Calculated properties

When UCrO<sub>4</sub> (001) (No. 14) (t<sub>film</sub> = 10.7 Å) is calculated with MS-PBEl, the net spin moment is 0.67 μB/atom. When Ba substituting for Ca in CaY3 (P63/mmc) (1 in 6) is calculated with HSE06 (remark: doubtful: it includes the strain energy of another functional's geometry), the substitution energy is 0.35 eV. We ran HSE06 on trigonal Na<sub>3</sub>InCl<sub>6</sub> (0001) (No. 163) (t<sub>film</sub> = 12.4 Å) and found that its ionization potential (IP) is 9.26 eV. When a (110) film of Cs2RbScF6 (about 13 Å thick (on the ordered crystal's own axes), with Br for the outermost F) is calculated with HSE06, the computed band gap is 3.25 eV. When magnesium replacing niobium in MAX-phase Nb<sub>2</sub>GaC (1 of 16 replaced) is calculated with HISS, the D(E) averaged from about 0.4 eV below to about 0.4 eV above E<sub>F</sub> is 0.283 states/eV per atom. We ran PBEsol+SOC on Ni<sub>4</sub>Zn (No. 87) and found that its D(E) averaged from about 0.2 eV below to about 0.2 eV above E<sub>F</sub> is 1.286 states/eV per atom, its maximum local spin moment is 0.304 μB and its magnitude of the largest atomic orbital magnetic moment is 0.024 μB. When Sr substituting for La in La2RhPt3Si4 (C222) (1 in 6) is calculated with PBEsol, the substitution energy is 1.01 eV. When Ti4Co5Ag (P4/mmm) is calculated with PBEsol, the formation enthalpy is -0.29 eV atom⁻¹. When TaMo3 (P4/nmm) is calculated with HSE06 (remark: doubtful: it includes the strain energy of another functional's geometry), the formation enthalpy is -0.16 eV atom⁻¹. When a neutral F interstitial in KCdBiCl6 (P312) (27-atom cell) is calculated with r2SCAN+D3(BJ), the total magnetization of the cell is 1 μB and the maximum local spin moment is 0.439 μB. When a (100)-oriented film of Pt<sub>3</sub>Ni (around 8 Å in thickness) is calculated with HISS, the net spin moment is 0.53 μB/atom. We ran HSE06 on Mg<sub>6</sub>S<sub>5</sub>Se (No. 146) and found that its density ρ is 2.298 g cm⁻³, its mean distance to the closest neighbouring atom is 2.458 angstrom, its unit-cell edge length a is 7.028 angstrom, its cell length c is 19.52 angstrom and its average distance from Mg to its 4 nearest neighbors is 2.471 angstrom. When a neutral indium vacancy (site 2 of 3) in Sc<sub>3</sub>In<sub>5</sub> (No. 65) (32 atoms/cell) is calculated with r2SCAN, the average nearest-neighbor outward relaxation at the defect site is -0.036 angstrom and the maximum atomic displacement in the host lattice is 0.227 angstrom. We ran PBEsol on Ge substituting for As in LiSeAsS (Cm) (1 in 8) and found that its unit-cell edge length a is 5.281 angstrom, its cell parameter along the b axis is 5.263 angstrom, its cell length c is 5.602 angstrom and its relative change in volume per atom is -0.744 %. We ran GFN1-xTB (tight binding) on MgCu<sub>2</sub>I<sub>4</sub> (No. 121) and found that its bulk modulus is 20 GPa. We ran OFR2 on magnesium replacing gallium (site 2 of 3) in In<sub>2</sub>Ga<sub>3</sub>P<sub>3</sub>As<sub>2</sub> (No. 8) (1 of 9 replaced) (remark: doubtful) and found that its substitution energy is 0.11 eV. We ran PBEsol+D3 on the (010) surface of Ag2ZnIn2S5 (Cm) (7.9 Å film) and found that its conduction band minimum below the vacuum level is 4.42 eV. We ran PBEsol on InAg<sub>6</sub>Ga (No. 123) and found that its 589 nm reflectivity is 86.29 %, its 589 nm extinction coefficient is 4.321 and its real refractive index (193 nm) is 0.999. When the (110) surface of Ba3MgAg2 (P4/mmm) (5.7 Å film) is calculated with PBEsol, the electron work function is 2.28 eV. We ran LDA on a neutral carbon vacancy in Al<sub>2</sub>C (No. 194) (54 atoms/cell) and found that its D(E) averaged from about 0.4 eV below to about 0.4 eV above E<sub>F</sub> is 0.160 states/eV per atom. When Cs<sub>2</sub>HgBr (001) (No. 63) (t<sub>film</sub> = 5.2 Å) is calculated with PET-MAD-S 1.6 (machine-learned potential), the surface energy per unit area is 0.20 J m-2. When YbBr2 (Pbca) is measured, a = 7.087 Å (powder X-ray diffraction, on the paper's own axes). When YbBr<sub>2</sub> (No. 61) is calculated with HSE06, the unit-cell edge length a is 7.163 angstrom, the cell parameter along the b axis is 14.01 angstrom, the cell length c is 7.389 angstrom, the density ρ is 5.963 g cm⁻³, the mean distance to the closest neighbouring atom is 2.974 angstrom and the minimum distance between any two atoms is 2.945 angstrom. When a neutral gold-on-aluminum antisite defect (5-fold site) in BaAuAl<sub>6</sub> (No. 123) (pure-element reservoirs, 32-atom supercell) is calculated with r2SCAN+SOC, the E<sub>f</sub> is -1.31 eV. When LaTiGe (100) (No. 129) (t<sub>film</sub> = 4.1 Å) is calculated with PBEsol, the net spin moment is 0.37 μB/atom.